First-principles data

CoTe2 (space group Pnnm) by LDA → formation energy -0.3 eV per atom [lab value: formation enthalpy = -19.5 kcal/mol (measured at 603-723 K, corrected to 298 K with estimated heat capacity change, emf cell)]
tetragonal TlInTe2 (space group I4/mcm) by r²SCAN+rVV10 → volume 33 A^3/atom [lab value: volume = 32.28 Å³/atom (diffraction)]
Pd2RaP (space group P4/nmm, #129) by PBEsol → Allen–Dynes logarithmic average frequency 10.4 meV, London magnetic penetration depth of the defect-free crystal 77 nm, clean-limit coherence length 455 nm, relative width of the superconducting gap distribution on the Fermi surface 100 %, twice the first moment of the Eliashberg function α²F(ω) 134 meV²
Ga5IrU (space group P4/mmm, #123) by r²SCAN → theoretical E_g 0.0 eV
double perovskite WMgBa2O6 (space group Fm-3m, #225) by r²SCAN → magnetic moment per atom 0.0 μB per atom
tetragonal double perovskite AuAgCs2Cl6 by r²SCAN+rVV10 → frequency of the highest optical mode at q = 0 neglecting LO–TO splitting 325 cm^-1
K2MgF4 (space group Fd-3m) by r²SCAN → mass density 2.47 g/cm3, crystal binding energy relative to isolated atoms 4.23 eV per atom [lab value: K2MgF4 (I4/mmm): density = 2.88 g/cm³ (pycnometry)]
SnAsI (space group R3m) by HSE06+D3 → theoretical E_g 1.2 eV
perovskite ScHoO3 by GW (G0W0 from r²SCAN) (remark: 4f levels left out) → theoretical E_g 7.2 eV [lab value: ScHoO3 (Pnma): band gap = 5.95 eV (film, ellipsometry)]
Be(NO3)2 (space group I-42d) by HSE06 → theoretical minimum direct band gap 5.77 eV
RhSi3SbAs2 (space group Cm, #8) by r²SCAN+rVV10 → volume 19 A^3/atom
C14 Al2Zr by PBE → magnetic moment per atom 0.0 μB per atom
LiZnP (space group F-43m) by r²SCAN → formation energy -0.7 eV per atom
Bi4Rh5Dy4 (space group P-43m, #215) by r²SCAN → mass density 11.34 g/cm3, DOS(E_F) 0.562 per eV per atom
AlNa2BS4 (space group I-4, #82) by r²SCAN+rVV10 → mass density 2.29 g/cm3, crystal binding energy relative to isolated atoms 4.19 eV per atom
InGaSeS (space group P-3m1) by GW (G0W0 from r²SCAN) → theoretical E_g 1.9 eV
BeCdSi2As4 (space group I-4) by r²SCAN+rVV10 → lowest zone-center optical phonon frequency 77 cm^-1, maximum zone-center phonon frequency with LO-TO splitting 484 cm^-1
InK4Br5 (space group I4/m, #87) by vdW-DF-cx → formation energy -1.6 eV per atom
AlPt2Sr2 (space group Immm, #71) by PBEsol → resistivity of a square wire of width 8 nm at room temperature 18.0 uOhm cm
Zn2Pd3TiH (space group P4/mmm, #123) by r²SCAN → formation energy -0.5 eV per atom
Sr2Sb (space group I4/mmm, #139) by r²SCAN+rVV10 → −ε_1/ε_2 at 532 nm 0.00, reflectance at 532 nm 33 %, T_vis (daylight, 10 nm thick film) 56 %, 532 nm reflectivity contrast between light polarizations 1 points
IrTh2Ge2 (space group C2/m, #12) by PBEsol → volume 22 A^3/atom
BiGa4AsTe4 (space group P3m1) by r²SCAN+D4 → volume 31 A^3/atom
NaAuS2O8 (space group P21/c, #14) by HSE06, on the structure from r²SCAN → electronic contribution to the relative permittivity at the HSE06 level 2.91